Computed values

- CrB-type NiB, -1.6% biaxial strain in the (100) plane: DFT-r2SCAN density of states within about 0.2 eV of the Fermi level 0.272 states/eV per atom, mean Fermi velocity 4.693 10⁵ m/s, Drude plasma energy (mean over directions) 4.867 eV, resistivity times mean free path, ρλ (mean over directions) 11.81 10⁻¹⁶ Ω m², energy relative to the unstrained cell 5.662 meV/atom, mean in-plane stress, positive in tension -7.516 GPa
- CuAu-ordered GaP<sub>0.5</sub>As<sub>0.5</sub>, +1.5% biaxial strain in the (001) plane: DFT-PBEsol calculated smallest direct gap 0.843 eV [expt.: GaP0.5As0.5 (alloy, F-43m): smallest direct gap 2.04 eV (polycrystal, 1e+17 carriers per cm³, 300 K, electroreflectance)]
- cubic Li<sub>2</sub>S, +2.4% biaxial strain in the (111) plane: DFT-PBE electron effective mass 0.41 m_e
- YSeH in P-6m2, #187, +2.4% uniaxial strain along [11-20]: DFT-PBEsol lattice constant c 3.837 Å, density 5.763 g/cm³, mean distance to the nearest neighbour 2.421 Å, shortest distance from Se to its first shell of neighbours 2.890 Å, longest distance from Se to its first shell of neighbours 2.944 Å, mean transverse strain -0.462 % [expt.: unstrained YSeH (P-6m2): c = 3.888 Å]
- TiSiC<sub>2</sub> in P3m1, #156, +1.5% uniaxial strain along [11-20]: MS2 (remark: doubtful: the k-points may have missed a band edge, or a crossing of bands) electron effective mass 0.31 m_e
- GaP, +2.4% biaxial strain in the (001) plane, other dimensions held: revPBE hole mass (harmonic mean over directions) 0.198 m_e [expt.: unstrained GaP (F-43m): hole mass 0.6 m_e (single value)]
- BaHI in P4/nmm, #129: PBE+D3(BJ) volume 28.8 Å³/atom [expt.: volume 30.56 Å³/atom (diffraction)]
- rock-salt CaSe in Fm-3m, #225, at 2 GPa: PET-OMAD-S (machine-learned potential) mean lattice thermal conductivity at 300 K 18.36 W/(m K), mean lattice thermal conductivity at 300 K with a single isotope of each element 19.86 W/(m K)
- Pt, -2.4% uniaxial strain along [110], other dimensions held: PET-OMat-S (machine-learned potential) energy relative to the unstrained cell 10.04 meV/atom, uniaxial stress, positive in tension -8.480 GPa
- K4ZnP2 in R-3m: PBE0@PBE calculated smallest direct gap 2.428 eV
- antifluorite Na<sub>2</sub>O: DFT-PBEsol volume 14.1 Å³/atom [expt.: volume 14.25 Å³/atom (diffraction)]
- half-Heusler NbFeSb: TPSS formation energy -0.32 eV/atom
- zinc-blende BP in F-43m, #216: DFT-PBEsol longitudinal speed of sound in a polycrystal 11.36 km/s, transverse speed of sound in a polycrystal 7.378 km/s, elastic Debye temperature 1066 K [expt.: Debye temperature 950 K (calorimetric, T→0 limit from published cryogenic heat capacities)]
- MgO: DFT-PBE calculated band gap 4.75 eV [expt.: band gap 7.8 eV (direct)]
- CaAlSiH in P3m1, #156: PET-MAD-S 1.6 (machine-learned potential) formation energy -0.46 eV/atom
- IrAl<sub>3</sub> in P6<sub>3</sub>/mmc, #194: SevenNet-l3i5 (machine-learned potential) volume 15.6 Å³/atom
- B1 KF: GW (G0W0@PBE) calculated smallest direct gap 9.866 eV [expt.: band gap 10.8 eV]
- fcc Ca, -3% biaxial strain in the (001) plane: MEAM (force field) volume 42.4 Å³/atom [expt.: unstrained Ca (Fm-3m): volume 43.63 Å³/atom (299 K, diffraction)]
- ScNiSb in F-43m, #216, on the lattice of ScPdSb: DFT-PBEsol mean distance to the nearest neighbour 2.725 Å, mean distance from the Ni site to its 8 nearest neighbours 2.725 Å
- hexagonal ZnS, +1% uniaxial strain along [0001]: DFT-PBEsol volume 19.3 Å³/atom [expt.: unstrained ZnS (P63mc): volume 19.81 Å³/atom (diffraction)]
- löllingite (FeAs<sub>2</sub>), at 20 GPa: DFT-PBEsol (remark: without LO-TO splitting) highest zone-center phonon 407 cm-1
- ceria (CeO<sub>2</sub>) in Fm-3m, #225, -1.5% biaxial strain in the (001) plane: DFT-PBEsol volume 12.8 Å³/atom [expt.: unstrained CeO2 (Fm-3m): volume 13.19 Å³/atom (295 K, diffraction)]
- Pb4SeS3 in Pm-3m: DFT-PBEsol shear modulus (Hill average) 31.38 GPa, Young's modulus (Hill average) 79.74 GPa, highest zone-centre vibration of the computed cell 112.0 cm⁻¹, energy of mixing from PbSe and PbS in the Fm-3m structure 10.27 meV/atom, Poisson's ratio (Hill average) 0.271, longitudinal speed of sound in a polycrystal 3.560 km/s
- rock-salt NbC in Fm-3m, #225, -1.2% uniaxial strain along [110]: DFT-PBEsol resistivity at 300 K 17.4 μΩ cm [expt.: unstrained NbC (Fm-3m): resistivity 19 μΩ cm]
- β-Sn in I4<sub>1</sub>/amd, #141, at 1.5 GPa: DFT-r2SCAN volume 26.9 Å³/atom [expt.: Sn (I41/amd) at ambient pressure: volume 27.06 Å³/atom (298 K, diffraction)]
- ordered Mg<sub>0.5</sub>Zn<sub>0.5</sub>O in P3m1, #156, +1% biaxial strain in the (0001) plane: PET-OMat-S (machine-learned potential) energy relative to the unstrained cell 1.433 meV/atom, mean in-plane stress, positive in tension 1.864 GPa
- MoP in P-6m2, +4.5% biaxial strain in the (10-10) plane: DFT-PBEsol lattice constant c 3.316 Å, density 7.071 g/cm³, mean distance to the nearest neighbour 2.466 Å, shortest distance from Mo to its first shell of neighbours 2.466 Å, longest distance from Mo to its first shell of neighbours 2.508 Å, strain normal to the (10-10) plane -3.400 % [expt.: unstrained MoP (P-6m2): a = 3.22, c = 3.19 Å, density 7.5 g/cm³]
- gersdorffite (NiAsS) in P2<sub>1</sub>3, #198: PET-OMAD-S (machine-learned potential) longitudinal speed of sound in a polycrystal 5.755 km/s, transverse speed of sound in a polycrystal 3.230 km/s, elastic Debye temperature 436.2 K
- tetragonal rutile SnO<sub>2</sub>: DFT-PBEsol volume 12.2 Å³/atom [expt.: volume 11.92 Å³/atom (diffraction)]
- cubic K<sub>3</sub>Bi: DFT-PBEsol volume 38.8 Å³/atom [expt.: K3Bi (P63/mmc): volume 45.17 Å³/atom (diffraction)]
- TiWGe in R3m, #160: PW91 formation energy 0.14 eV/atom
- Ga<sub>3</sub>As<sub>2</sub>Sb in I-4m2, #119: PET-OMAD-S (machine-learned potential) bulk modulus 57 GPa